Simulation summary

We ran PET-MAD-S 1.6 (machine-learned potential) on Rb2Cs2PCl in R-3m and found that its compression modulus is 11 GPa.
When Na4RuIrO6 in C2, no. 5 is calculated with MACE-MPA-0 (machine-learned potential) (remark: without LO-TO splitting), the ω_max(Γ) is 474 1/cm.
We ran DFT-PBE on In4Ga3Sb7 in R3m and found that its calculated VBM–CBM gap is 0.00 eV.
We ran DFT-PBE on PrCoBi in Pnma, no. 62 and found that its atomic volume is 23.1 Å³/atom.
When rock-salt GeS in Fm-3m, no. 225 is calculated with r2SCAN+rVV10, the relative energy vs. the Pnma polymorph is 101.3 meV per atom.
When ordered Hf0.25Zr0.75S2 in P1, no. 1 is calculated with PBE0@PBE, the calculated direct band gap is 2.686 eV.
When rutile (TiO2) is calculated with MACE-MPA-0 (machine-learned potential), the elastic constant C44 is 108.9 GPa and the ν_H is 0.278. In experiments on TiO2 (P42/mnm), the C44 is 124 GPa (rutile, 298 K) and the Poisson's ratio is 0.28 (296 K, purity 99.6%, sample density 4.01 g/cm3).
We ran PET-OMat-S (machine-learned potential) on Ru4Ge3Pb in R3, no. 146 and found that its VRH shear modulus G is 56.02 GPa, its E_Hill is 149.6 GPa, its elastic constant C11 is 234.1 GPa, its elastic constant C12 is 113.7 GPa, its elastic constant C13 is 110.0 GPa and its elastic constant C33 is 224.8 GPa.
We ran DFT-r2SCAN on NbTiO4 in Pmn21, no. 31 and found that its atomic volume is 11.1 Å³/atom.
We ran PET-MAD-S 1.6 (machine-learned potential) on Hf2SiN4 in I-42d and found that its atomic volume is 12.2 Å³/atom.
When HfZrTa2O8 in Pm (-4.5% uniaxial strain along [100]) is calculated with DFT-r2SCAN, the atomic volume is 10.9 Å³/atom.
We ran DFT-PBE on Ga2NAs in P3m1, no. 156 (+0.5% (10-10) biaxial strain) and found that its atomic volume is 17.5 Å³/atom.
We ran DFT-PBEsol on K2WO4 in C2/m, no. 12 (remark: without LO-TO splitting) and found that its ω_max(Γ) is 925 1/cm. Experiment gives it a highest zone-centre phonon of 927 cm⁻¹ (powder, Raman spectroscopy).
We ran DFT-PBEsol on Pb2SeTe in Pmc21 (-1.5% biaxial strain in the (100) plane) and found that its longest Te bond length in the first coordination shell is 3.156 Å and its relative change in the (100) interplanar spacing is 1.112 %.
We ran PET-MAD-S 1.6 (machine-learned potential) on Se in Pmma, no. 51 (remark: doubtful: it relaxed to a cell whose proportions differ from the given one's by over 8%) and found that its VRH shear modulus G is 12.92 GPa, its E_Hill is 32.57 GPa, its ν_H is 0.261, its v_L (polycrystal) is 2.756 km s⁻¹, its transverse sound velocity v_t of the polycrystalline aggregate is 1.568 km s⁻¹ and its θ_D^el is 177.6 K. When Se (P3121) is measured, the shear modulus is 9 GPa. When Se (amorphous) is measured, the Young's modulus is 10.21 GPa (derived from measured elastic constants), the Poisson's ratio is 0.315 (ultrasonic sound velocity), the longitudinal speed of sound is 1.83 km/s and the transverse speed of sound is 0.96 km/s (290 K). When Se (hexagonal, P3121) is measured, the Debye temperature is 150 K (determined at low temperature).
We ran SevenNet-0 (machine-learned potential) on Mn2ZrTiO6 in R3, no. 146 and found that its VRH shear modulus G is 46.58 GPa, its E_Hill is 125.8 GPa, its elastic constant C11 is 238.5 GPa, its elastic constant C12 is 131.9 GPa, its elastic constant C13 is 91.25 GPa and its elastic constant C33 is 178.4 GPa.